Calculated properties

AlSeCl7 (P1), at 6 GPa by vdW-DF3-opt1 -> theoretical electronic band gap 2.82 eV
PbCd3S4 (Cm), +1% biaxial strain in the (100) plane by DFT-HSE06 -> theoretical electronic band gap 1.92 eV
ordered Ta0.5Nb1.5Au3 (Amm2) by DFT-r2SCAN -> theoretical electronic band gap 0.00 eV
Al3Fe4 (I4/mmm) by DFT-HSE06 -> theoretical electronic band gap 0.00 eV
ordered In0.25Ga0.75N (Amm2), (001) biaxial strain, ε∥ = +2%, ε⊥ = 0 by DD-r2SCANH -> theoretical electronic band gap 1.72 eV [measured: In0.25Ga0.75N (alloy, P63mc): band gap = 2.55 eV (film, 105 nm, 295 K, optical transmission)]
Pb3Sn2S4Se (R3m) by DFT-HSE06 -> theoretical electronic band gap 0.35 eV
AlZr2Ti (P4/mmm) by DFT (LDA) -> theoretical electronic band gap 0.00 eV
La3Zn2Ga (P4/mmm), +0.75% biaxial strain in the (100) plane by DFT-HSE06 -> theoretical electronic band gap 0.00 eV
In2AsSb (Pmm2) by M06-SX -> theoretical electronic band gap 0.00 eV [measured: InAs0.50Sb0.50 (alloy, zinc blende, F-43m): band gap = 0.11 eV (film, 5 K, magneto-infrared transmission)]
Ru3RhSn8 (P422) by DFT-PBEsol -> theoretical electronic band gap 0.00 eV
HgRuMo (I4mm), fixed MoRuAu cell by HSE12s -> theoretical electronic band gap 0.00 eV
hcp Al, [0001] axis strained uniaxially by +0.8% by vdW-DF2 -> theoretical electronic band gap 0.00 eV [measured: unstrained Al (phase not stated): band gap = 0 eV (a metal, no gap)]
W2VMo (F-43m) by DFT (LDA) -> theoretical electronic band gap 0.00 eV
Ga2MnS4 (I-4), -1.5% biaxial strain parallel to (001) by DFT-HSE06 -> theoretical electronic band gap 3.25 eV [measured: unstrained Ga2MnS4 (I-4): band gap = 3.47 eV (single crystal, in the basal plane, spectroscopic ellipsometry)]
SnSi7 (P-4m2), +2.4% biaxial strain in the (001) plane by DFT-PBEsol (remark: doubtful: the gap is so narrow that the bands may be crossed or inverted) -> theoretical electronic band gap 0.08 eV
GaNaP2Se3S3 (P1) by DFT (LDA) -> theoretical electronic band gap 1.29 eV
CuLa2Ca (P4/mmm) by DFT-HSE06 -> theoretical electronic band gap 0.00 eV
ordered Na0.5Li0.5BeSb (P-3m1), [11-20] axis strained uniaxially by +1.2% by WC -> theoretical electronic band gap 0.81 eV
IrPbAgH6 (P3m1) by DD-r2SCANH -> theoretical electronic band gap 2.75 eV
In2S3 (C2/m) by GLLB-SC -> theoretical electronic band gap 1.99 eV [measured: In2S3 (β, I41/amd): band gap = 2.0 eV]
SnIn3Ba2 (Cm) by DFT-HSE06 -> theoretical electronic band gap 0.00 eV
ordered Mo0.5W0.5Fe4 (Cmmm) by DFT-PBEsol (remark: doubtful: it relaxed to a cell whose proportions differ from the given one's by over 8%) -> theoretical electronic band gap 0.00 eV
Al2B4AsP3Sb2 (Cm) by MVS -> theoretical electronic band gap 0.76 eV
IrFe5 (Cmmm) by DFT-HSE06 -> theoretical electronic band gap 0.00 eV
LiFe5 (P4/mmm) by DFT-HSE06 -> theoretical electronic band gap 0.00 eV
PbRhTiLi (F-43m) by rMS-RPBEl -> theoretical electronic band gap 1.11 eV
Tl4SbBi3 (P-43m) by AM05 -> theoretical electronic band gap 0.00 eV
IrAg2Sc3 (P-3m1) by DFT-r2SCAN -> theoretical electronic band gap 0.00 eV
KLiMgO2 (C2/m) by vdW-DF-cx -> theoretical electronic band gap 3.58 eV
Sc2Se3 (Pnma) by DFT-HSE06 -> theoretical electronic band gap 0.89 eV [measured: Sc2Se3 (Fddd): band gap = 2.13 eV]
MnTaTe4 (P2/m) by DFT-HSE06 -> theoretical electronic band gap 0.00 eV
In3P2Sb (I-4m2), under 2 GPa by DFT-PBEsol (remark: doubtful: the gap is so narrow that the bands may be crossed or inverted) -> theoretical electronic band gap 0.03 eV